Computed values

Compound, Symmetry, Theory, Result, experimental value
C12H8BrF3N2O3, P-1, HSE06 hybrid DFT, calculated band gap 3.03 eV, -
Y6NiRu, Pmc2_1, r2SCAN meta-GGA, field gradient Vzz (Ni) 4.76 ×10²¹ V/m²; field gradient's asymmetry (Ni) 0.43; quadrupole coupling size (Ni) 18.7 MHz; highest NQR line (Ni) 9.61 MHz; field gradient Vzz (Ru) 6.44 ×10²¹ V/m²; field gradient's asymmetry (Ru) 0.61, -
YMg2Cu3, P6_3/mmc, r2SCAN meta-GGA, width of hyperbolic range 0.00 eV; mean interband ε2 from 800 to 2500 nm 44, -
CaH4As2O8, P-1, r2SCAN meta-GGA, volume 10.9 Å³ per atom, volume = 10.99 Å³/atom (diffraction)
AgAuS, P2_1/m, r2SCAN+rVV10, distance to the next valence band 0.40 eV, -
SnBF4, P2_1/c, r2SCAN meta-GGA, absorption of a small sphere in water (400 to 700 nm) 23 μm²/μm³; absorption of a small sphere in water (700 to 1350 nm) 4.6 μm²/μm³, -
Hf2Mo3Al4, Fmmm, r2SCAN meta-GGA, field gradient Vzz (Hf) 3.82 ×10²¹ V/m²; field gradient's asymmetry (Hf) 0.35; quadrupole coupling size (Hf) 312 MHz; highest NQR line (Hf) 65.9 MHz; field gradient Vzz (Al) -2.48 ×10²¹ V/m²; field gradient's asymmetry (Al) 0.47, -
Sr2Bi2S5, P-3m1, r2SCAN+rVV10, distance to the next valence band 0.74 eV, -
Gd2Rh5B4, Fmmm, r2SCAN meta-GGA, field gradient Vzz (Gd) 16.8 ×10²¹ V/m²; field gradient's asymmetry (Gd) 0.79; quadrupole coupling size (Gd) 517 MHz; highest NQR line (Gd) 284 MHz; field gradient Vzz (B) 0.70 ×10²¹ V/m²; field gradient's asymmetry (B) 0.75, -
Na3PuTi2Te6, C2/m, r2SCAN+rVV10, "band centre from the Fermi level (filled shells, Te 5s) -11.07 eV; electrons per atom (filled shells, Te 5p) 4.7; band centre from the Fermi level (filled shells, Te 5p) -2.67 eV", -
Ca3CoAl4O10, Pca2_1, r2SCAN+U, elastic constant (C11) 208 GPa; elastic constant (C12) 57.5 GPa; elastic constant (C13) 63.6 GPa; elastic constant (C22) 178 GPa; elastic constant (C23) 57.5 GPa; elastic constant (C33) 166 GPa, -
NaIr4P12, Im-3, r2SCAN meta-GGA, field gradient Vzz (Na) 0.00 ×10²¹ V/m²; field gradient Vzz (P) -5.61 ×10²¹ V/m²; field gradient's asymmetry (P) 0.60, -
NaCl-type scandium monoxide, -, r2SCAN meta-GGA, nearest neighbours (Sc–O) 2.22 Å, -
Ti2CoGa3, P6_3/mmc, r2SCAN meta-GGA, unscreened plasma energy of free electrons 2.51 eV; least unscreened plasma energy over polarisations 2.46 eV; lowest plasmon 16.98 eV; sunlight absorbed by an opaque piece 46 %; daylight through a 10 nm film 20 %; width of hyperbolic range 0.00 eV, -
Fe2IrSi, Immm, r2SCAN meta-GGA, colour CIELAB (L*) 76; colour CIELAB (a*) 1; colour CIELAB (b*) 2; colour CIELAB (C*) 2, -
AgGa14Al, P4/mmm, r2SCAN meta-GGA, resistivity times mean free path along worst axis 8.25 ×10⁻¹⁶ Ω m², -
Mg3Rh2Sn2, R-3m, r2SCAN meta-GGA, resistivity times mean free path along worst axis 75.8 ×10⁻¹⁶ Ω m², -
"iron(II,III) oxide", P2/m, r2SCAN+U, mean Bader charge (Fe) 1.74 e; mean Bader charge (O) -1.31 e, -
Ti3CoTe, P2_1/m, r2SCAN meta-GGA, mean field temperature 96 K; Curie Weiss temperature 95 K, -
NiCoCm2O6, R-3, r2SCAN+U, calculated least direct gap 1.10 eV; calculated band gap with spin-orbit coupling 0.46 eV, -
SrZrRh2, P4/mmm, r2SCAN meta-GGA, mean Bader charge (Sr) 1.22 e; mean Bader charge (Zr) 1.66 e; mean Bader charge (Rh) -1.44 e, -
C24H16O4, C2, r2SCAN+rVV10, volume 9.0 Å³ per atom, "volume = 9.65 Å³/atom (296 K, diffraction)"
Lu2Te5O13, P-1, HSE06 hybrid DFT, calculated band gap 4.16 eV, -
Y4Rh7Bi6, Im-3m, r2SCAN meta-GGA, field gradient Vzz (Y) 11.8 ×10²¹ V/m²; field gradient's asymmetry (Y) 0.00; field gradient Vzz (Bi) 20.2 ×10²¹ V/m²; field gradient's asymmetry (Bi) 0.00; quadrupole coupling size (Bi) 206 MHz; highest NQR line (Bi) 34.4 MHz, -
PbIn2S4, Pnma, r2SCAN meta-GGA, shear modulus 28.3 GPa; Young's modulus 74.0 GPa; Poisson ratio 0.31; density 5.93 g/cm³; hydrostatic bulk modulus 60.1 GPa; universal anisotropy index 0.40, PbIn2S4 (monoclinic): density = 5.23 g/cm³ (calculated from X-ray cell)
Hf4NbC5, I4/m, r2SCAN meta-GGA, elastic constant (C11) 546 GPa; elastic constant (C12) 123 GPa; elastic constant (C13) 114 GPa; elastic constant (C33) 551 GPa; elastic constant (C44) 196 GPa; elastic constant (C66) 204 GPa, -
LaMgZn2Al, I-4m2, r2SCAN meta-GGA, mean interband ε2 from 800 to 2500 nm 33, -
Pd2SnP, Pnma, r2SCAN meta-GGA, "electrons per atom (filled shells, P 3p) 3.5; band centre from the Fermi level (filled shells, P 3p) -4.37 eV", -
MgHfAs2, R-3m, r2SCAN meta-GGA, quadrupole coupling size (Hf) 329 MHz; highest NQR line (Hf) 70.4 MHz; field gradient Vzz (As) -0.62 ×10²¹ V/m²; field gradient's asymmetry (As) 0.00; quadrupole coupling size (As) 4.68 MHz; highest NQR line (As) 2.34 MHz, -
Fe2WAl, P4/mmm, r2SCAN meta-GGA, wavelength (dip in reflectance) 420 nm; reflectance (dip in reflectance) 46 %, -
Tl2InAt3, Immm, r2SCAN+rVV10, electron effective mass 0.25 electron masses, -
K4Ac3NpS8, R-3m, r2SCAN+rVV10, formation energy -2.12 eV per atom, -